Calculated properties

Q: What does r²SCAN+rVV10 give for M-TaEuO₄?
A: The E_f is -3.32 eV/atom.

Q: What does DD-r²SCANH give for AlLiSi₄O₁₀ in P2, monoclinic?
A: The computed bandgap energy is 10.05 eV.

Task: estimate the r2SCAN result for AlCuNa₂As₂ in Ibam, orthorhombic.
Answer: r2SCAN electronic dielectric constant 8.75

Q: What does r2SCAN give for Zr6FeAl2 in P-62m (no spin)?
A: The elastic shear modulus is 50.7 GPa and the Young's modulus of elasticity is 131 GPa.

Q: What does r²SCAN+U give for K2NiF4-type CoK₂F₄?
A: The average volume per atom is 15.4 A^3/atom.

Q: What does r2SCAN give for TiZrSrBaN₄ in P4mm, tetragonal?
A: The net magnetization is 0.00 Bohr magnetons per atom.

Q: What does an optimally tuned hybrid (PBE-based) give for jervisite (ScNaSi₂O₆)?
A: The computed E_g^dir − E_g (optimally tuned hybrid) is 0.04 eV, the optimally tuned short-range exact-exchange fraction is 35.0 % and the WF spread Ω for the orbital used to tune the hybrid is 0.92 Å².

When MnO2 (P42/mnm) is measured, the volume is 9.25 Å³/atom (diffraction).
Task: estimate the PBE+U result for rutile MnO₂.
Answer: average volume per atom 9.6 A^3/atom

Task: estimate the r²SCAN+rVV10 result for TlSe-type InGaSe2 in I4/mcm.
Answer: average volume per atom 25.3 A^3/atom

Task: estimate the r2SCAN result for Zn₂TlLiO₄ in I4̄2m, tetragonal.
Answer: E_f -1.43 eV/atom

In the lab, Cu2O5S (C2/m) shows an ordered moment of 0.86 μB (monoclinic dolerophanite, for Cu, 1.5 K, neutron powder diffraction). In the lab, CuS0.5O2.5 (alloy, C2/m) shows a saturation moment per atom of 0.0575 μB (along b, 1.5 K, neutron diffraction).
Q: What does r2SCAN give for dolerophanite (Cu₂O₅S)?
A: The maximum atomic magnetic moment μ_max is 0.65 μ_B, the net magnetization is 0.00 T and the E(lowest non-FM order) − E(FM) is -12 meV per magnetic atom.

Q: What does PBE give for PdNi₃S₄ in P4₂/m, tetragonal?
A: The average volume per atom is 15.4 A^3/atom.

Q: What does r²SCAN+rVV10 give for CsRb2K2Br5 in C2/m?
A: The E_f is -1.93 eV/atom.

Task: estimate the r2SCAN result for Hf2CS2 in P-3m1.
Answer: density ρ 7.72 g/cm^3, E_compound − E_competing phases 107 meV/atom, cohesive energy (E_coh) 6.66 eV/atom and DOS at the Fermi level 0.14 per eV per atom

Q: What does HSE06 give for Ga₂LiKCs₄F₁₂ in R3̄m, rhombohedral?
A: The computed direct band gap is 8.69 eV.

Q: What does r2SCAN give for Sc₂PtCaO₅ in Cmcm, orthorhombic?
A: The net magnetization is 0.00 Bohr magnetons per atom.